Q: What does DFT-PBE give for ScYN2 in P3m1 (on the lattice of ScInN2)?
A: The electron effective mass is 0.63 m_0.

Task: estimate the DFT-PBEsol result for MgZn2Te3 in #156.
Answer: electron effective mass 0.11 m_0

Q: What does r²SCAN+rVV10 give for TiTa2NbCo8 in R3m (-0.8% uniaxial strain along [0001])?
A: The average DOS within approximately ±0.4 eV of the Fermi level is 1.086 states/eV per atom, the electron spin polarization in an energy window around E_F is 1.47 % and the largest atomic spin magnetic moment is 1.459 Bohr magnetons.

Q: What does PBEsol+D3 give for beta-Sn3N4?
A: The E_f is 0.11 eV atom⁻¹.

Task: estimate the GFN1-xTB (tight binding) result for Al5P2As2Sb in #119.
Answer: c11 118.7 GPa, c12 34.01 GPa, c13 55.82 GPa, c33 94.07 GPa and c44 -62.52 GPa

Q: What does PET-MAD-S 1.6 (machine-learned potential) give for alpha-WO3 in #129 (under biaxial strain of -1.6% in the (001) plane) (remark: without LO-TO splitting)?
A: The highest-frequency Γ mode without LO–TO splitting is 1086 1/cm.

Task: estimate the PET-MAD-S 1.6 (machine-learned potential) result for TiVSi4 in #22.
Answer: E_f -0.48 eV atom⁻¹

Task: estimate the PBEsol+D3(BJ) result for K4SnS4 in #215 (under biaxial strain of +0.75% in the (001) plane).
Answer: V/N 28.1 Å^3/atom

Task: estimate the r²SCAN+D3(BJ) result for Ag2CuBr3 in #164.
Answer: computed energy gap 0.66 eV

Q: What does vdW-DF-cx give for Au2BiAlO4 in #164?
A: The electron effective mass is 0.32 m_0.

Q: What does DFT (LDA) give for AuBiZr2O6 in #123 (P = 1.5 GPa)?
A: The V/N is 13.2 Å^3/atom.

Task: estimate the DFT-PBE result for thortveitite-type Mg2As2O7 in C2/m (-1% uniaxial strain along [100]).
Answer: electron effective mass 0.40 m_0

Task: estimate the PBE+U result for RbMn3F10 in #51.
Answer: V/N 14.1 Å^3/atom

Task: estimate the DFT-PBE result for BaLiTeF in #129.
Answer: electron effective mass 0.50 m_0

Q: What does DFT-PBEsol give for TeSe in P1 (P1 order with 33% unlike pairs)?
A: The E_rel (reference: C2 ordering, 100% unlike pairs) is 27.38 meV per atom.

Task: estimate the HSE06@PBE result for GeSi7 in #12 (under biaxial strain of -0.75% in the (010) plane).
Answer: computed energy gap 1.02 eV

Q: What does DFT-PBEsol give for TiHfSiN in #160?
A: The computed energy gap is 0.00 eV.

Q: What does DFT-PBE give for fcc Co?
A: The incompressibility is 205 GPa.
When it is measured, the bulk modulus is 187 GPa (fcc).

Task: estimate the DFT-PBEsol result for theta-CuGa2 (under biaxial strain of +3% in the (001) plane).
Answer: V/N 15.7 Å^3/atom
In experiments on unstrained CuGa2 (P4/mmm), the volume is 15.59 Å³/atom (diffraction).

Q: What does DFT-PBEsol give for Ca2BiTaO6 in #25 (remark: without LO-TO splitting)?
A: The highest-frequency Γ mode without LO–TO splitting is 798 1/cm.

Task: estimate the DFT-PBE result for Ce3GaBr3 in #221.
Answer: average DOS within approximately ±0.2 eV of the Fermi level 3.784 states/eV per atom, electron spin polarization in an energy window around E_F 91.42 % and largest atomic spin magnetic moment 0.986 Bohr magnetons

Q: What does vdW-DF-cx give for alpha-quartz SiO2 in P3121 (remark: without LO-TO splitting)?
A: The highest-frequency Γ mode without LO–TO splitting is 1090 1/cm.
In the lab, it shows a highest zone-centre phonon of 1157 cm⁻¹ (1.5 K, infrared reflectivity fit).

Task: estimate the PET-OMat-S (machine-learned potential) result for RhCo4Ni in #8.
Answer: shear modulus (VRH average) 90.56 GPa and E_Hill 228.6 GPa

Task: estimate the DFT-PBEsol result for a 2D form of ZnTe.
Answer: ⟨d_NN⟩ 2.680 Å, thickness between the outermost atoms 3.349 Å, unit cell dimension a 4.185 Å and Zn-site bond length averaged over the 8 nearest neighbours 2.820 Å

Task: estimate the HSE06@PBE result for a sheet of Sb2Te3.
Answer: computed energy gap 1.14 eV

Task: estimate the PET-OMAD-S (machine-learned potential) result for BaGa2As2 in #14 (under biaxial strain of -4.5% in the (010) plane, other dimensions fixed).
Answer: strain energy per atom 36.59 meV per atom and average in-plane stress (tensile positive) -5.698 GPa

Task: estimate the PET-OMAD-S (machine-learned potential) result for Ru2PtNi in P3m1 (-1% biaxial strain in the (0001) plane).
Answer: V/N 13.0 Å^3/atom

Q: What does PET-OMat-S (machine-learned potential) give for Li3Zn in #225 (cell parameters taken from Li3Au)?
A: The lowest optical phonon frequency at Γ (imaginary shown as negative) is 186.3 1/cm.

Task: estimate the revPBE result for TiTaO4 in #119 (+2% uniaxial deformation along [100], cell otherwise fixed).
Answer: computed energy gap 0.00 eV

Task: estimate the PBE+U result for Ba2CoWO6 in #225.
Answer: largest atomic spin magnetic moment 2.750 Bohr magnetons
Measurements on it find an ordered moment of 2 μB (cubic double perovskite, rock-salt ordered, powder, for Co, 2 K, neutron diffraction).

Task: estimate the PET-OMAD-S (machine-learned potential) result for GaSb4As5 in #8.
Answer: V/N 29.3 Å^3/atom

Task: estimate the DFT-r2SCAN result for TiSnS4 in C2/m.
Answer: computed energy gap 0.00 eV